tetragonal YBa2O3F (100) (space group P4/nmm, tetragonal), film thickness 6.5 Å
functional: r²SCAN+D3(BJ)
computed smallest direct gap: 2.744 eV

monoclinic Al4InP2As3 (010) (space group Cm, monoclinic), film thickness 8.0 Å
functional: HISS
computed smallest direct gap: 2.433 eV

orthorhombic ZnHgSeTe (110) (space group Pmn21, orthorhombic), film thickness 7.7 Å
functional: N12-SX
computed smallest direct gap: 2.114 eV

monoclinic N2SI2 (space group P21/c, monoclinic), sheet, 1L
functional: HSE06+D3(BJ)
computed smallest direct gap: 2.743 eV

tetragonal magnesium zinc oxide MgZnO2 (100) (space group P-4m2, tetragonal), film thickness 14.6 Å
functional: HSE06 hybrid DFT
computed smallest direct gap: 3.485 eV
measured: MgZnO2 (alloy, P63mc): band gap 4.5 eV (film)

orthorhombic InSn2SbSe5 (space group Cmc21, orthorhombic), sheet, 1L
functional: HSE06 hybrid DFT
computed smallest direct gap: 1.724 eV

orthorhombic potassium lithium antimonide KLi2Sb (space group Pmmn, orthorhombic)
functional: r2SCAN meta-GGA
computed smallest direct gap: 1.378 eV

trigonal indium gallium aluminum phosphide InGa2AlP4 (11-20) (space group P3m1, trigonal), film thickness 9.8 Å
functional: HSE06 hybrid DFT
computed smallest direct gap: 2.428 eV

orthorhombic bismuth aluminum oxide BiAlO3 (100) (space group Pnma, orthorhombic), film thickness 5.4 Å
functional: HSE06 hybrid DFT
computed smallest direct gap: 4.315 eV

orthorhombic SnPb2SSe2 (space group Imm2, orthorhombic)
functional: MS-PBEl
remark: doubtful: the gap is so narrow that the bands may be crossed or inverted
computed smallest direct gap: 0.086 eV

monoclinic cesium cadmium indium phosphide CsCdInP2 (space group C2/m, monoclinic)
functional: PBEsol+D3
computed smallest direct gap: 0.548 eV

calcium aluminum telluride CaAl2Te4, (100) film, around 12 Å in thickness, indices relative to the ordered structure's axes, outermost Te exchanged for S
functional: GGA-PBEsol
computed smallest direct gap: 2.000 eV

rhombohedral KPF6 (11-20) (space group R-3, rhombohedral), film thickness 14.6 Å
functional: HSE06 hybrid DFT
computed smallest direct gap: 9.608 eV

monoclinic LiPoO2Br (010) (space group P21/m, monoclinic), film thickness 8.2 Å
functional: HSEsol
computed smallest direct gap: 3.754 eV

rhombohedral barium calcium bismuth bromide BaCaBiBr (10-11) (space group R-3m, rhombohedral), film thickness 13.5 Å
functional: GGA-PBEsol
computed smallest direct gap: 1.700 eV

monoclinic BiAs3S6 (space group P21/m, monoclinic), sheet, 1L
functional: HSE06+D3
computed smallest direct gap: 1.629 eV

rhombohedral tin sulfide SnS2 (space group R-3m, rhombohedral), sheet, 1L
functional: HSE06+D3
computed smallest direct gap: 2.818 eV
hole mass (harmonic mean over directions): 0.439 m_e
measured: bulk SnS2 (CdI2 type (C6), P-3m1): smallest direct gap 2.88 eV (direct transition, optical absorption)

monoclinic gallium aluminum nitride Ga2Al3N5 (100) (space group C2/m, monoclinic), film thickness 9.8 Å
functional: TASK
computed smallest direct gap: 3.795 eV
measured: Al0.6Ga0.4N (alloy, wurtzite, P63mc): band gap 4.72 eV (film, 295 K, optical transmission)

WMoSe2Te2 (space group Cm), sheet, 3 layers
functional: MS2
computed smallest direct gap: 1.093 eV

monoclinic magnesium bismuth oxide MgBi2O4 (010) (space group C2/m, monoclinic), film thickness 8.4 Å
functional: HSE06 hybrid DFT
computed smallest direct gap: 3.348 eV

tetragonal magnesium cadmium sulfide Mg2Cd3S5 (100) (space group I-4m2, tetragonal), film thickness 8.2 Å
functional: GGA-PBEsol
computed smallest direct gap: 2.153 eV

rhombohedral sodium lutetium chloride Na3LuCl6 (10-10) (space group R-3, rhombohedral), film thickness 8.1 Å
functional: HSE06 hybrid DFT
computed smallest direct gap: 6.010 eV

CdSnS2 (space group P63mc), (10-10) surface, 14.1 Å film
functional: HSE06 hybrid DFT
remark: doubtful: the cells may differ in a second way, such as a distortion that only some of them made, so their differences needn't come from the stated change
computed smallest direct gap: 1.751 eV

monoclinic RhPoBr (space group C2/m, monoclinic), sheet, 3-layer stack
functional: rVV10
computed smallest direct gap: 0.629 eV